Calculated properties

| crystal | space group | case | method | theoretical energy gap [eV] | experiment |
|---|---|---|---|---|---|
| Zr2CN | P4/mmm | [100] axis strained uniaxially by +0.75% | LDA | 0.00 | - |
| TiMo2S6 | - | 2D slab | GGA-PBEsol | 0.00 | - |
| Hf3ZrO8 | P-1 | - | r²SCAN | 5.01 | - |
| AlBAs2 | P-6m2 | - | rSCAN | 0.00 | - |
| Ba2LaTaO6 | C2/m | +2% biaxial (001) strain at constant perpendicular cell length | GGA-PBE | 3.61 | - |
| BaCaCd4Sb4 | P2/m | - | r²SCAN | 0.33 | - |
| 1T-TiTe2 | P-3m1 | biaxially strained by -1.6% in the (0001) plane | r²SCAN+rVV10 | 0.00 | unstrained TiTe2 (P-3m1): band gap 0 eV (metallic, no gap) |
| SrHfO3 | Cmcm | [100] axis strained uniaxially by +1% | HSE06@PBE | 5.74 | unstrained SrHfO3 (cubic perovskite, Pm-3m): band gap 6.1 eV |
| Ca2HfZrO6 | P4/mmm | - | HSE06@PBE | 5.34 | - |
| In2SeS | P-6m2 | P-6m2 order with 0% unlike pairs | HSE06@PBE | 1.20 | - |
| Pb2SnTiO6 | Pmm2 | - | revPBE | 1.94 | - |
| Al4As3Sb | R3m | +3.6% biaxial (10-10) strain at constant perpendicular cell length | GGA-PBE | 0.35 | - |
| BAl7N8 | P3m1 | - | RPBE | 3.98 | - |
| WMoSe4 | P-3m1 | +4.5% biaxial (0001) strain at constant perpendicular cell length | PBE0@PBE | 1.60 | Mo0.5W0.5Se2 (monolayer, P63/mmc): optical gap 1.63 eV (monolayer, 12 K, photoluminescence) |
| FeB2 | Pnma | +2% biaxial (010) strain at constant perpendicular cell length | HSE | 1.14 | - |
| MoReTe4 | C2/m | [010] axis strained uniaxially by +2.4% | rev-vdW-DF2 | 0.00 | - |